Calculated properties

compound, symmetry, system, theory, result, measured
Gd2O5Si, #14, -, r²SCAN, ρ_calc 6.77 g/cc; decomposition energy ΔEd (compound minus competing phases) -39 meV atom⁻¹; atomisation energy per atom 6.93 eV/atom, "density = 6.71 g/cm³ (298 K, Ce-activated)"
huntite-type B4Ga3O12Tb, -, "temperature: 300, mass of: Tb, mass: 88.9", "Boltzmann equation in the hybrid HSE06, with Tb's mass set to 88.9", "direction-averaged lattice thermal conductivity κ_lat at 300 K from the HSE06 phonon BTE with one element's atomic mass altered 5.08 W/mK; lattice thermal conductivity along the most conductive direction at 300 K from the Boltzmann transport equation (HSE06, atomic mass of one element changed) 6.30 W/mK; HSE06 Boltzmann-transport lattice thermal conductivity κl along the poorest-conducting direction at 300 K after mass substitution on one element 4.47 W/mK; lattice thermal conductivity anisotropy ratio κ_max/κ_min at 300 K (BTE, HSE06, one element's mass changed) 1.41; average isotopically pure lattice thermal conductivity at 300 K (BTE, HSE06, atomic mass of one element changed) 5.14 W/mK; phonon ⟨Γ/ω⟩ at 300 K (HSE06, BTE, modified mass for one element) 2.17 %", -
CuAlOSe, P4/nmm, -, r²SCAN, magnetic moment per atom 0.0 μB per atom, -
InScSe2, #166, -, mBJ, calculated mBJ band gap 0.33 eV, -
DyTb6Te8, #225, -, r²SCAN+rVV10, ρ_calc 7.73 g/cc; decomposition energy ΔEd (compound minus competing phases) 10 meV atom⁻¹; electronic DOS g(EF) 0.38 per eV per atom, -
tetragonal O3PbTi, #99, -, r²SCAN, modulus of rigidity 44 GPa; Young modulus 110 GPa, Young's modulus = 81 GPa (298 K)
GaLiMo2O8, #2, -, r²SCAN, modulus of rigidity 32 GPa; Young modulus 81 GPa, -
Cs2CrO4, Pnma, -, r²SCAN, magnetic moment per atom 0.0 μB per atom, -
Al5CoMn, #123, -, "r²SCAN, with independent particles", film extinction coefficient at 193 nm 2.57; refractive index n of the film at 193 nm 1.00, -
NSc2Zn, #194, -, r²SCAN, ρ_calc 4.44 g/cc; decomposition energy ΔEd (compound minus competing phases) 164 meV atom⁻¹; electronic DOS g(EF) 0.60 per eV per atom, -
O5Ti4, #87, -, r²SCAN+rVV10, magnetic moment per atom 0.0 μB per atom, -
(01-12) Al2As2CaO7 surface, #155, -, r²SCAN, surface energy per unit area 1.0 J m-2, -
GaTaZn2, #123, -, r²SCAN, magnetic moment per atom 0.0 μB per atom, -
Cu2CdGeSeS3, Cm, -, Boltzmann equation in r²SCAN, "off-diagonal fraction κOD/κL at 300 K (BTE, r2SCAN) 2.58 %; anisotropy factor κ_lat(max)/κ_lat(min) at T = 300 K from the BTE with the r2SCAN meta-GGA 1.43; minimum over directions of the lattice thermal conductivity κl at 300 K from r2SCAN Boltzmann transport 3.31 W/mK; r2SCAN average phonon linewidth-to-frequency ratio at 300 K 2.9 %; avg. lattice thermal conductivity (LTC) at 300 K with the r2SCAN meta-GGA 4.16 W/mK", -
C5NbZr4, #139, -, r²SCAN, B0 245 GPa, -
In2Te2Se, Cc, -, "AMSET without the carriers' screening of phonons (r²SCAN's bands fitted to HSE06's, with spin-orbit coupling)", "fraction of electron scattering due to polar phonons in the pure crystal at 600 K 96 %; n-type power factor anisotropy at 600 K (AMSET, best-axis peak over worst-axis value at the same doping) 2.9; peak n-type thermoelectric power factor S²σ at 600 K along the most favorable axis, from AMSET 19.3 μW/(cm K²); electron conductivity σn at 600 K (10¹⁹ electrons/cm³, AMSET) 136 S/cm; electron mobility at n = 10¹⁹ cm⁻³ and 600 K (AMSET) 85 cm² V⁻¹ s⁻¹", -
GeSiTa, #153, -, "phonons alone in r²SCAN, at 300 K", electron MFP at 300 K from r²SCAN 5.3 nm, -
As14MoO24, #1, -, HSE, magnetic moment per atom 0.0 μB per atom, -
(001) SiZr2 surface, #140, -, r²SCAN, surface energy per unit area 2.1 J m-2, -
stannite-type Cu2SiTe4Zn, -, -, "an optimally tuned hybrid (PBE-based, with a spin-orbit correction)", calculated difference between the minimum direct gap and the fundamental gap with the optimally tuned hybrid functional 0.11 eV, -
Hf2Sn, #194, -, r²SCAN, mean interband contribution to Im ε between 800 and 2500 nm 45.3; spectrally averaged (700–1350 nm) volume-normalised absorption of a small nanosphere in water 4.8 μm² per μm³; spectrally averaged (400–700 nm) volume-normalised absorption of a small nanosphere in water 13.6 μm² per μm³, -
Pd3Ru3Ta2, #47, -, "PBEsol with the coupling to phonons, with spin-orbit coupling", Sommerfeld coefficient with SOC 15.20 mJ/(mol K²), -
CKN5O2, #14, -, r²SCAN, volume per atom 14 Å³/atom, "volume = 13.94 Å³/atom (200 K, diffraction)"
Y2CoSi2, C2/m, -, "r²SCAN, from the Fermi surface", direction-averaged plasma frequency 2.20 eV, -